First-principles data

At the PBEsol level, In3Ga2NSb4 in Imm2 shows a theoretical VBM–CBM gap of 0.00 eV. According to LDA, Li₂AgF₃ in #164 has a theoretical VBM–CBM gap of 2.03 eV. At the HSEsol level, La₄RuNi₃ in #25 (constrained to the La₄RuAu₃ lattice) shows a theoretical VBM–CBM gap of 0.00 eV. At the rev-vdW-DF2 level, W4S3Se5 in Pm shows a theoretical VBM–CBM gap of 0.89 eV. At the r2SCAN level, InAl5P2As4 in P3m1 (-1.5% biaxial strain in the (0001) plane, other dimensions held) shows a theoretical VBM–CBM gap of 0.84 eV. At the r2SCAN level, Bi2YS4Cl in C2/m shows a theoretical VBM–CBM gap of 2.07 eV. At the LDA+SOC level, manganous sulfide (MnS) in #186 (constrained to the MgS lattice) shows a theoretical VBM–CBM gap of 0.00 eV. At the HSE06 level, CsNa2As in R-3m shows a theoretical VBM–CBM gap of 0.64 eV. According to MS2, lead metastannate (PbSnO₃) in #148 (at p = 10 GPa) has a theoretical VBM–CBM gap of 2.52 eV. Experiment gives PbSnO3 (Fd-3m) at ambient pressure a band gap of 2.8 eV (powder, UV-vis diffuse reflectance). According to r2SCAN+D3(BJ), La₄RhAg₃ in #25 has a theoretical VBM–CBM gap of 0.00 eV. According to HSE06, GaAl₅P₅As in #156 has a theoretical VBM–CBM gap of 1.96 eV. At the HSE06+D3 level, ZrSe₂O₆ in #164 (remark: doubtful: it relaxed to a cell whose proportions differ from the given one's by over 8%) shows a theoretical VBM–CBM gap of 5.58 eV. According to PBEsol, ScInBr₆ in #225 has a theoretical VBM–CBM gap of 0.87 eV. According to HSE06, Ga₃NP₂ in #156 has a theoretical VBM–CBM gap of 0.00 eV. At the GW (G0W0@r2SCAN) level, Ca₃CdS₄ in #47 shows a theoretical VBM–CBM gap of 3.63 eV. At the optB88-vdW level, K₂HfHF₅ in #38 shows a theoretical VBM–CBM gap of 5.11 eV.